Calculated properties

1. tetragonal Cd5Se4Te in I-4m2: PBEsol hole mass (harmonic mean over directions) 0.115 m_e, shear modulus (Hill average) 14.88 GPa, Young's modulus (Hill average) 40.60 GPa, elastic constant C11 75.38 GPa, elastic constant C12 31.22 GPa
2. tetragonal TaLuO4 in P-4m2, under 15 GPa pressure: PET-OMAD-S+D3(BJ) (machine-learned potential) (remark: doubtful) volume 10.0 Å³/atom; vs lab value: TaLuO4 (P2/c) at ambient pressure: volume = 11.92 Å³/atom (diffraction)